First-principles data

| formula | symmetry | case | theory | result | measured |
|---|---|---|---|---|---|
| NaMg2Mo2O8(OH)·H2O | Cm | - | DFT-HSE06 | net magnetic moment μ 0.0 μB per atom | - |
| Be3 Te4 Zn1 | R3m, no. 160 | - | r²SCAN+rVV10 | modulus of rigidity (G) 37 GPa; modulus of elasticity in tension 91 GPa | - |
| N1 Ni2 Pt1 | Cmcm, no. 63 | - | DFT-PBEsol | net magnetic moment μ 0.0 μB per atom | - |
| Ga1 In1 N2 | P-4m2, no. 115 | - | DFT-HSE06 | calculated E_gap 1.4 eV | In0.5Ga0.5N (alloy, wurtzite, P63mc): band gap = 1.75 eV (film, 295 K, optical absorption) |
| Hf6 N6 Pb2 Sc1 | R-3m, no. 166 | - | DFT-r2SCAN | calculated E_gap 0.0 eV | - |
| Au3 Pb7 Pt7 Sc3 Sn3 Th3 Zr4 | R3m, no. 160 | - | r²SCAN+rVV10 | calculated direct band gap 0.36 eV | - |
| Ru2 V1 Y1 | P4/mmm, no. 123 | (001)-oriented surface | DFT-r2SCAN | E_surf 1.4 J/m^2 | - |
| Al2 Ge1 Si1 Te2 | P-3m1, no. 164 | - | r²SCAN+D4 | K_0 30 GPa | - |
| Sb1 Si1 Ta1 | P4/nmm, no. 129 | (001)-oriented surface | DFT-r2SCAN | vacuum work function 5.0 eV | - |
| Cs5As3O10 | C2 | - | r²SCAN+rVV10 | K_0 27 GPa | - |
| Al10 Ca4 Ir1 La6 Pd39 | Pmm2, no. 25 | - | DFT-r2SCAN | net magnetic moment μ 0.0 μB per atom | - |
| C1 Ta1 Ti1 | P-1, no. 2 | - | DFT-r2SCAN | formation energy per atom -0.7 eV per atom | - |